SnHfGe2O8 in Cmmm, #65
functional: HISS+SOC
calculated minimum direct band gap: 4.840 eV
m_h* (harmonic average over directions): 1.466 m0

AuK2Cs3As2, (11-20)-cut slab, thickness ≈ 9 Å, indices referred to the ordered cell
functional: HISS+SOC
calculated minimum direct band gap: 0.697 eV

Cd2P3I in C2/c, #15, (010) facet, film 4.6 angstroms in thickness
functional: HSEsol
calculated minimum direct band gap: 0.983 eV
lab value: bulk Cd2P3I (Cc): band gap 1.83 eV

Cs2GeBr6 in Fm-3m, #225, (110) facet, film 11.3 angstroms in thickness
functional: HSE03
calculated minimum direct band gap: 2.026 eV